DFT results

[DFT (r2SCAN)] CuF5Mg (space group C2/c, no. 15): bulk elastic modulus = 90 GPa
[r2SCAN+U] Tl2MoF5 (space group C2/c): bulk elastic modulus = 31 GPa
[DFT (r2SCAN)] β-Mn-type CMo3Re2: bulk elastic modulus = 327 GPa
[DFT (r2SCAN)] O3SiSr (space group P-1, no. 2): bulk elastic modulus = 74 GPa; vs observed: O3SiSr (Pm-3m): bulk modulus 211 GPa (diamond-anvil cell P-V data)